Sc3Pd2Cu (P4/mmm) by r2SCAN (remark: metallic, and in good metals electrons carry most of the heat) -> electronic part of the thermal conductivity at 300 K derived from the electrical resistivity via the W–F law 47 W/m-K, bulk/shear modulus ratio 2.55, longitudinal elastic wave velocity (v<sub>l</sub>) 5.13 km/s, S-wave velocity V<sub>S</sub> 2.60 km/s, average speed of sound 2.92 km/s, characteristic Debye temperature Θ 334 K, minimum lattice thermal conductivity 0.85 W/m-K
MgZr2 (R-3m) by r2SCAN (remark: metallic, and in good metals electrons carry most of the heat) -> electronic part of the thermal conductivity at 300 K derived from the electrical resistivity via the W–F law 13 W/m-K, bulk/shear modulus ratio 1.60, longitudinal elastic wave velocity (v<sub>l</sub>) 5.21 km/s, S-wave velocity V<sub>S</sub> 3.04 km/s, average speed of sound 3.37 km/s, characteristic Debye temperature Θ 350 K, minimum lattice thermal conductivity 0.77 W/m-K
Ca<sub>3</sub>YAl<sub>8</sub> (P3m1) by r2SCAN (remark: metallic, and in good metals electrons carry most of the heat) -> electronic part of the thermal conductivity at 300 K derived from the electrical resistivity via the W–F law 32 W/m-K, bulk/shear modulus ratio 1.33, longitudinal elastic wave velocity (v<sub>l</sub>) 6.84 km/s, S-wave velocity V<sub>S</sub> 4.19 km/s, average speed of sound 4.63 km/s, characteristic Debye temperature Θ 500 K, minimum lattice thermal conductivity 1.1 W/m-K
Mg<sub>6</sub>Rh<sub>2</sub>Ir (P-3m1) by r2SCAN (remark: metallic, and in good metals electrons carry most of the heat) -> electronic part of the thermal conductivity at 300 K derived from the electrical resistivity via the W–F law 72 W/m-K, bulk/shear modulus ratio 1.91, longitudinal elastic wave velocity (v<sub>l</sub>) 4.97 km/s, S-wave velocity V<sub>S</sub> 2.76 km/s, average speed of sound 3.07 km/s, characteristic Debye temperature Θ 359 K, minimum lattice thermal conductivity 0.90 W/m-K
Ni7B3 (P63mc) by r2SCAN (remark: metallic, and in good metals electrons carry most of the heat) -> electronic part of the thermal conductivity at 300 K derived from the electrical resistivity via the W–F law 23 W/m-K, bulk/shear modulus ratio 3.29, longitudinal elastic wave velocity (v<sub>l</sub>) 6.45 km/s, S-wave velocity V<sub>S</sub> 3.00 km/s, average speed of sound 3.38 km/s, characteristic Debye temperature Θ 484 K, minimum lattice thermal conductivity 1.6 W/m-K
CuSe2 (Pnnm) by r2SCAN (remark: metallic, and in good metals electrons carry most of the heat) -> electronic part of the thermal conductivity at 300 K derived from the electrical resistivity via the W–F law 28 W/m-K, bulk/shear modulus ratio 2.68, longitudinal elastic wave velocity (v<sub>l</sub>) 4.17 km/s, S-wave velocity V<sub>S</sub> 2.08 km/s, average speed of sound 2.34 km/s, characteristic Debye temperature Θ 258 K, minimum lattice thermal conductivity 0.64 W/m-K [experimental value: CuSe2 (Pa-3): Debye temperature 250 K (calorimetric, low-temperature specific heat)]
RhPtZnGa (Pmmm) by r2SCAN (remark: metallic, and in good metals electrons carry most of the heat) -> electronic part of the thermal conductivity at 300 K derived from the electrical resistivity via the W–F law 86 W/m-K, bulk/shear modulus ratio 2.68, longitudinal elastic wave velocity (v<sub>l</sub>) 4.84 km/s, S-wave velocity V<sub>S</sub> 2.41 km/s, average speed of sound 2.71 km/s, characteristic Debye temperature Θ 336 K, minimum lattice thermal conductivity 0.93 W/m-K
LiLaGe<sub>2</sub> (Pnma) by r2SCAN (remark: metallic, and in good metals electrons carry most of the heat) -> electronic part of the thermal conductivity at 300 K derived from the electrical resistivity via the W–F law 8.8 W/m-K, bulk/shear modulus ratio 1.32, longitudinal elastic wave velocity (v<sub>l</sub>) 4.58 km/s, S-wave velocity V<sub>S</sub> 2.81 km/s, average speed of sound 3.10 km/s, characteristic Debye temperature Θ 331 K, minimum lattice thermal conductivity 0.73 W/m-K
ZrSi2 (Pnma) by r2SCAN (remark: metallic, and in good metals electrons carry most of the heat) -> electronic part of the thermal conductivity at 300 K derived from the electrical resistivity via the W–F law 26 W/m-K, bulk/shear modulus ratio 1.33, longitudinal elastic wave velocity (v<sub>l</sub>) 7.03 km/s, S-wave velocity V<sub>S</sub> 4.31 km/s, average speed of sound 4.75 km/s, characteristic Debye temperature Θ 550 K, minimum lattice thermal conductivity 1.3 W/m-K [experimental value: ZrSi2 (Cmcm): Debye temperature 678 K]
DyCoC<sub>2</sub> (Amm2) by r2SCAN (remark: metallic, and in good metals electrons carry most of the heat) -> electronic part of the thermal conductivity at 300 K derived from the electrical resistivity via the W–F law 13 W/m-K, bulk/shear modulus ratio 1.75, longitudinal elastic wave velocity (v<sub>l</sub>) 6.13 km/s, S-wave velocity V<sub>S</sub> 3.49 km/s, average speed of sound 3.88 km/s, characteristic Debye temperature Θ 507 K, minimum lattice thermal conductivity 1.4 W/m-K
MgV<sub>4</sub>GaC<sub>2</sub> (P-6m2) by r2SCAN (remark: metallic, and in good metals electrons carry most of the heat) -> electronic part of the thermal conductivity at 300 K derived from the electrical resistivity via the W–F law 17 W/m-K, bulk/shear modulus ratio 1.39, longitudinal elastic wave velocity (v<sub>l</sub>) 7.39 km/s, S-wave velocity V<sub>S</sub> 4.48 km/s, average speed of sound 4.95 km/s, characteristic Debye temperature Θ 635 K, minimum lattice thermal conductivity 1.7 W/m-K
Ti<sub>2</sub>VNi (P4/mmm) by r2SCAN (remark: metallic, and in good metals electrons carry most of the heat) -> electronic thermal conductivity at 300 K from the Wiedemann–Franz law (PBEsol) 23 W/m-K, bulk/shear modulus ratio 3.21, longitudinal elastic wave velocity (v<sub>l</sub>) 5.81 km/s, S-wave velocity V<sub>S</sub> 2.72 km/s, average speed of sound 3.07 km/s, characteristic Debye temperature Θ 376 K, minimum lattice thermal conductivity 1.1 W/m-K
Hf<sub>2</sub>GaC (P6<sub>3</sub>/mmc) by r2SCAN (remark: metallic, and in good metals electrons carry most of the heat) -> electronic part of the thermal conductivity at 300 K derived from the electrical resistivity via the W–F law 38 W/m-K, bulk/shear modulus ratio 1.37, longitudinal elastic wave velocity (v<sub>l</sub>) 5.14 km/s, S-wave velocity V<sub>S</sub> 3.13 km/s, average speed of sound 3.46 km/s, characteristic Debye temperature Θ 407 K, minimum lattice thermal conductivity 0.99 W/m-K
YPd6Zn (P4/mmm) by r2SCAN (remark: metallic, and in good metals electrons carry most of the heat) -> electronic part of the thermal conductivity at 300 K derived from the electrical resistivity via the W–F law 27 W/m-K, bulk/shear modulus ratio 3.73, longitudinal elastic wave velocity (v<sub>l</sub>) 4.43 km/s, S-wave velocity V<sub>S</sub> 1.97 km/s, average speed of sound 2.22 km/s, characteristic Debye temperature Θ 263 K, minimum lattice thermal conductivity 0.74 W/m-K
CaLaRu<sub>2</sub>Sn<sub>2</sub> (P4mm) by r2SCAN (remark: metallic, and in good metals electrons carry most of the heat) -> electronic part of the thermal conductivity at 300 K derived from the electrical resistivity via the W–F law 11 W/m-K, bulk/shear modulus ratio 1.95, longitudinal elastic wave velocity (v<sub>l</sub>) 4.07 km/s, S-wave velocity V<sub>S</sub> 2.25 km/s, average speed of sound 2.50 km/s, characteristic Debye temperature Θ 257 K, minimum lattice thermal conductivity 0.56 W/m-K
TiNiIrZn (I-4m2) by r2SCAN (remark: metallic, and in good metals electrons carry most of the heat) -> electronic part of the thermal conductivity at 300 K derived from the electrical resistivity via the W–F law 60 W/m-K, bulk/shear modulus ratio 2.63, longitudinal elastic wave velocity (v<sub>l</sub>) 5.27 km/s, S-wave velocity V<sub>S</sub> 2.65 km/s, average speed of sound 2.97 km/s, characteristic Debye temperature Θ 373 K, minimum lattice thermal conductivity 1.0 W/m-K